At the HISS level, AlInMn2 in P4/mmm, No. 123 (remark: doubtful) shows a shear modulus (Hill average) of 32.06 GPa, a Young's modulus (Hill average) of 82.41 GPa, an elastic constant C11 of 122.7 GPa, an elastic constant C12 of 24.84 GPa, an elastic constant C13 of 40.13 GPa and an elastic constant C33 of 121.4 GPa.
At the DD-RSH-CAM level, MgY2O4 in Cmce shows a theoretical band gap of 6.94 eV.
At the AM05 level, FeO2Zn in Pmmm, No. 47 (remark: doubtful: it includes the strain energy of another functional's geometry) shows a formation energy of -1.06 eV/atom.
According to GGA-PBEsol, PbTi3O7 in P21/m (-1% uniaxial strain along [100]) has a volume of 12.0 Å³/atom.
According to MACE-MPA-0 (machine-learned potential), Mg2O6SnZr in R3, No. 146 (remark: without LO-TO splitting) has a highest zone-center phonon frequency of 693 cm-1.
According to HSE06, Mg2Pb3S3Se2 in Imm2, No. 44 has a theoretical smallest direct gap of 1.229 eV.
In the lab, unstrained H11Na2O8P (Pmn21) shows a volume of 9.72 Å³/atom (diffraction). At the r2SCAN+D3(BJ)-ATM level, H11Na2O8P in Pmn21, No. 31 (uniaxial strain ε = +1.5% along [100]) shows a volume of 9.3 Å³/atom.
According to r2SCAN+D3(BJ), RbOsOBr4 in C2/m (on the lattice of KOsOBr4) (remark: doubtful: the average over energy may be far from the value at the Fermi level itself, and can even change the other way) has a density of states within about 0.2 eV of the Fermi level of 0.842 states/eV per atom.
According to r²SCAN, Ta2OsIr2NiZn2 in C222 (at 10 GPa) has a density of states within about 0.4 eV of the Fermi level of 0.386 states/eV per atom.
According to rVV10, CuGa2S4 in P-3m1 has a bulk modulus of 44 GPa.
At the r²SCAN level, Li2BaNb2O7 in I4/mmm shows a mean electron effective mass of 0.45 m_e.
According to GGA-PBEsol, CdHg4SeTe4 in Imm2 (-3% biaxial strain in the (001) plane) has a theoretical band gap of 0.00 eV.
At the HSE06 level, BeMnS2 in I-42d, No. 122 (under an applied pressure of 4.5 GPa) shows an onset of strong absorption (10 per μm) of 4.169 eV, a reflectance at 589 nm of 16.91 %, a refractive index at 589 nm of 2.397, an extinction coefficient at 589 nm of 0.000, a refractive index at 193 nm of 2.816 and an extinction coefficient at 193 nm of 0.683.
At the HSE06 level, BFe3 in Pnma, No. 62 (under biaxial strain of +2% in the (010) plane) shows a density of states within about 0.4 eV of the Fermi level of 0.286 states/eV per atom, a spin polarisation near the Fermi level of -28.43 % and a largest spin moment on one atom of 2.969 μB.
According to MS-B86bl, corundum-type V2O3 in R-3c (-0.5% biaxial strain in the (11-20) plane) has a net magnetic moment of 0.80 μB/atom.
At the r2SCANh level, In2Al4As3P3 in P3m1 shows a theoretical smallest direct gap of 2.054 eV.
According to HSE06, Pb2S3Se in Cmmm, No. 65 has an energy relative to the Fmm2 order of -2.668 meV/atom.
At the GGA-PBEsol level, NiFe8Pt3 in P2/m shows a lowest optical phonon at the zone centre (negative if imaginary) of 72.29 cm⁻¹.
At the GGA-PBEsol level, FeMoTi6 in I4/mmm, No. 139 (uniaxial strain ε = +0.75% along [001]) shows a volume of 15.3 Å³/atom.
At the r2SCANh level, Hf2S5SeSn in P3m1, No. 156 shows a theoretical smallest direct gap of 2.311 eV.
At the MACE-MPA-0 (machine-learned potential) level, Fe2Pd3Ni3 in Pmmm (-3% biaxial strain in the (001) plane, other dimensions held) shows an energy relative to the unstrained cell of 30.89 meV/atom and a mean in-plane stress, positive in tension of -13.91 GPa.
According to PET-OMAD-S (machine-learned potential), MgCd4Se5 in I-4 has a lowest optical phonon at the zone centre (negative if imaginary) of 44.96 cm⁻¹.
At the PET-OMat-S (machine-learned potential) level, GaHf2N in P63/mmc, No. 194 shows a shear modulus (Hill average) of 94.43 GPa, a Young's modulus (Hill average) of 235.4 GPa, an elastic constant C11 of 272.4 GPa, an elastic constant C12 of 85.03 GPa, an elastic constant C13 of 107.5 GPa and an elastic constant C33 of 248.1 GPa.
According to vdW-DF2, Ru4IrCo in P3m1 (-1.6% uniaxial strain along [11-20]) has a net magnetic moment of 0.21 μB/atom.